HSE06 hybrid DFT predicts that the (100) surface of θ-Al2O3 (C2/m) (11.6 Å film) has a computed band gap of 6.09 eV. In the lab, bulk Al2O3 (θ, C2/m) shows a band gap of 7.4 eV.
HSE06 hybrid DFT predicts that a free-standing 2D crystal of trigonal platinum disulfide (P-3m1) (4-layer-thick film) has a computed band gap of 0.91 eV. In experiments on PtS2 (1T layered, P-3m1), the band gap is 1.03 eV (few layers, film, 3.8 nm, 77 K, STS).
revTPSS gives the B1 magnesium oxide(110) surface (6.0-Å-thick slab) a computed band gap of 2.12 eV. Experimentally, bulk MgO (Fm-3m) has a band gap of 7.67 eV (ground-state structure, not zinc-blende).
DFT (PBE) gives a (110) slab of cubic cesium hexafluoronickelate(IV) (Fm-3m) (6.2-Å-thick slab) a computed band gap of 1.72 eV.
DFT (PBEsol) gives the orthorhombic NbWO4(010) surface (Cmmm) (10.5-Å-thick slab) a computed band gap of 0.00 eV.
DFT (PBEsol) gives the ilmenite cadmium metastannate(0001) surface (15.0-Å-thick slab) a computed band gap of 1.45 eV. As measured, bulk CdSnO3 (ilmenite, R-3) has a band gap of 3.07 eV.
PBE+D3(BJ) predicts that a free-standing 2D crystal of monoclinic BiSb5Se3Te6 (Cm) (number of layers: 1) has a computed band gap of 0.68 eV.
revTPSS predicts that orthorhombic SrNi2As2 (Fmmm) has a computed band gap of 0.00 eV. When SrNi2As2 (I4/mmm) is measured, the band gap is 0 eV (a metal, no gap).
DFT (PBEsol) gives the (010) surface of InI (Cmcm) (18.6 Å film) a computed band gap of 1.15 eV.
rVV10 gives a sheet of 2H-TaS2 (P63/mmc) (3 layers) a computed band gap of 0.00 eV.
PBE0@PBE predicts that a free-standing 2D crystal of rhombohedral BiSbBr6 (R3) (number of layers: 1) has a computed band gap of 4.01 eV.
HSE06@PBE gives monoclinic TaNbO5 (Cm) a computed band gap of 3.97 eV.
DFT (PBEsol) predicts that the cubic MoRuSi(110) surface (F-43m) (8.1-Å-thick slab) has a computed band gap of 0.00 eV.
DFT (PBEsol) predicts that tetragonal Hf3ZrO8 (I-42m) has a computed band gap of 4.39 eV.
vdW-DF2 predicts that the orthorhombic CaCdS2O8(010) surface (Amm2) (6.9-Å-thick slab) has a computed band gap of 3.80 eV.
DFT (PBE) gives the (100) surface of SrCu2Sb2 (P4/nmm) (9.0 Å film) a computed band gap of 0.00 eV. In experiments on bulk SrCu2Sb2 (P4/nmm), the band gap is 0 eV (a metal, no gap).